{"formula": "C10H8FNO4", "sg": "P-1", "experiment": "volume 10.18 Å³/atom (293 K, diffraction)", "xc": "r2SCAN+rVV10", "V/N [A^3/atom]": 9.3}
{"formula": "Hf4SnSiC2", "sg": "P-6m2", "xc": "DFT (r2SCAN)", "C11 [GPa]": 281, "C12 [GPa]": 73.0, "C13 [GPa]": 109, "C33 [GPa]": 293, "C44 [GPa]": 117}